{"formula": "SnP2O7", "sg": "P21/c", "xc": "G0W0 with spin-orbit coupling", "theoretical band-gap energy [eV]": 7.9}
{"formula": "KNbS2", "sg": "P63/mmc", "xc": "HSE06 hybrid DFT", "theoretical band-gap energy [eV]": 1.4}
{"formula": "Ca3Mg2O2N2", "sg": "R-3m", "xc": "GW (G0W0@r2SCAN)", "theoretical band-gap energy [eV]": 4.5}
{"formula": "MgIn2Se2S2", "sg": "P2/m", "xc": "HSE06 hybrid DFT", "theoretical band-gap energy [eV]": 0.1}
{"formula": "ZrNbO3N", "sg": "Pca21", "xc": "HSEsol", "theoretical band-gap energy [eV]": 3.0}
{"formula": "AlSi2P", "sg": "R3m", "xc": "r2SCAN+rVV10", "theoretical band-gap energy [eV]": 1.0}
{"formula": "ordered Hg0.5Zn0.5Se", "sg": "Pna21", "xc": "HSE06+D3", "theoretical band-gap energy [eV]": 1.1}
{"formula": "CdCN2", "sg": "P63/mmc", "xc": "DD-RSH-CAM with spin-orbit coupling", "theoretical band-gap energy [eV]": 4.6}
{"formula": "Ca3N2", "sg": "Pbca", "experiment": "Ca3N2 (α, anti-bixbyite, Ia-3): band gap 1.55 eV", "xc": "HSE06 hybrid DFT", "theoretical band-gap energy [eV]": 2.0}
{"formula": "Mg3SeS2", "sg": "Cc", "xc": "HSE06 hybrid DFT", "theoretical band-gap energy [eV]": 4.1}
{"formula": "ordered Ge0.25Si0.75", "sg": "R-3m", "xc": "DD-r2SCANH with spin-orbit coupling", "theoretical band-gap energy [eV]": 1.0}
{"formula": "Pd2TiO6", "sg": "P21/m", "xc": "HSE06 hybrid DFT", "theoretical band-gap energy [eV]": 2.6}
{"formula": "Hg(NH2)Cl", "sg": "Pmma", "xc": "HSE06 hybrid DFT", "theoretical band-gap energy [eV]": 3.9}
{"formula": "Li8(NO3)6(O2)", "sg": "P21/c", "xc": "HSE06 hybrid DFT", "theoretical band-gap energy [eV]": 1.5}
{"formula": "La4Bi2O9", "sg": "P1", "xc": "HSE06 hybrid DFT", "theoretical band-gap energy [eV]": 3.6}
{"formula": "Cr2ZrVO6", "sg": "P-31c", "xc": "HSE06 hybrid DFT", "theoretical band-gap energy [eV]": 2.3}
{"formula": "AlVO4", "sg": "C2/m", "xc": "r2SCANh", "theoretical band-gap energy [eV]": 3.6}
{"formula": "Hg3V2O6", "sg": "C2/m", "xc": "DD-r2SCANH with spin-orbit coupling", "theoretical band-gap energy [eV]": 1.3}
{"formula": "Tl2In10SnGe2Te19", "sg": "C2", "xc": "HSE06 hybrid DFT", "theoretical band-gap energy [eV]": 1.5}
{"formula": "TiNbVO6", "sg": "Pc", "xc": "HSE06 hybrid DFT", "theoretical band-gap energy [eV]": 2.3}
{"formula": "LuScPtB3C3Bi", "sg": "R3", "xc": "HSE06 hybrid DFT", "remark": "without spin-orbit coupling", "theoretical band-gap energy [eV]": 0.2}
{"formula": "γ-GeSi2N4", "xc": "HSE06 hybrid DFT", "theoretical band-gap energy [eV]": 4.7}
{"formula": "wurtzite GaSb", "sg": "P63mc", "experiment": "GaSb (P63mc): band gap 0.84 eV (nanostructure, monochromated valence EELS onset)", "xc": "r2SCAN+rVV10", "theoretical band-gap energy [eV]": 0.4}
{"formula": "Zr3TiNb4O12N4", "sg": "P1", "xc": "HSE06 hybrid DFT", "theoretical band-gap energy [eV]": 3.1}
{"formula": "TiCuGa", "sg": "F-43m", "xc": "r2SCAN meta-GGA", "theoretical band-gap energy [eV]": 0.2}
{"formula": "ordered InAs0.2P0.8", "sg": "I-4", "xc": "G0W0 with spin-orbit coupling", "theoretical band-gap energy [eV]": 1.2}
{"formula": "Zn3TeS2", "sg": "Cmc21", "xc": "DD-RSH-CAM with spin-orbit coupling", "theoretical band-gap energy [eV]": 3.4}
{"formula": "Mn3Fe4Co8Ge", "sg": "Pm-3m", "xc": "r2SCAN meta-GGA", "theoretical band-gap energy [eV]": 0.0}
{"formula": "NaBiTeSe", "sg": "R3m", "xc": "HSE06 hybrid DFT", "theoretical band-gap energy [eV]": 1.7}
{"formula": "BePt4S5", "sg": "P42/m", "xc": "HSE06 hybrid DFT", "theoretical band-gap energy [eV]": 2.0}
{"formula": "PN2H", "sg": "P212121", "xc": "HSE06 hybrid DFT", "theoretical band-gap energy [eV]": 6.2}
{"formula": "cubic double perovskite Ba2ScTaO6", "experiment": "band gap 4.66 eV (powder, diffuse reflectance)", "xc": "HSE06 hybrid DFT", "theoretical band-gap energy [eV]": 4.7}